Simulation summary

## ZrWMo2N4 (space group P2/m, No. 10), at 3 GPa
PBEsol results
mean atomic volume: 10.3 Å^3/atom

## ZrPdSi2 (space group Pmn21)
PET-OMat-S (machine-learned potential) results
mean atomic volume: 15.9 Å^3/atom

## 1T-TiSe2, at 3 GPa
LDA results
mean atomic volume: 19.3 Å^3/atom
expt.: TiSe2 (P-3m1) at ambient pressure: volume = 21.60 Å³/atom (diffraction)

## Zr2Nb3CN4 (space group Immm, No. 71), -1% biaxial strain in the (001) plane
PBE results
mean atomic volume: 11.3 Å^3/atom

## PdTe2 (space group P-3m1), -1% biaxial strain in the (0001) plane
PET-OMAD-S (machine-learned potential) results
mean atomic volume: 23.6 Å^3/atom
expt.: unstrained PdTe2 (P-3m1): volume = 23.90 Å³/atom (113 K, diffraction)

## BaAg2SnS4 (space group I222, No. 23)
PBEsol results
mean atomic volume: 24.2 Å^3/atom
expt.: volume = 24.78 Å³/atom (diffraction)

## Co2ZrSi2 (space group I4/mmm, No. 139)
PBE results
mean atomic volume: 13.5 Å^3/atom

## TaTi2Al6 (space group C222, No. 21), at 20 GPa
PBEsol results
mean atomic volume: 14.4 Å^3/atom

## BTaO4 (space group I41/amd)
SevenNet-l3i5 (machine-learned potential) results
mean atomic volume: 9.1 Å^3/atom
expt.: volume = 8.82 Å³/atom (diffraction)

## Ca3Cu2O4Cl2 (space group I4/mmm, No. 139), +2.4% uniaxial strain along [001]
PBEsol results
mean atomic volume: 14.3 Å^3/atom

## nitratine (NaNO3) (space group R-3c), at 8 GPa
PBEsol results
mean atomic volume: 10.4 Å^3/atom
expt.: NaNO3 (R-3c) at ambient pressure: volume = 12.48 Å³/atom (293 K, diffraction)

## NiW2 (space group Fm-3m, No. 225)
PBEsol results
mean atomic volume: 15.5 Å^3/atom